Calculated properties

Ba4As2HBr (R-3m) (+3% (0001) biaxial strain) was studied in r2SCAN+D4, where its energy relative to the unstrained cell equals 7.564 meV/atom and its mean in-plane stress, positive in tension equals 1.064 GPa. Within r²SCAN, NiAgO2 (C2/m) is found to have a volume of 10.7 Å³ per atom. In the lab, NiAgO2 (R-3m) shows a volume of 11.45 Å³/atom (diffraction).